How well do first-principles methods describe C21H17ClFN3O2 (P1)?

### Volume
| source | value | notes |
|---|---|---|
| r2SCAN+rVV10 | 9.85 Å³/atom | calculated |
| measured | 10.26 Å³/atom | 100 K, diffraction |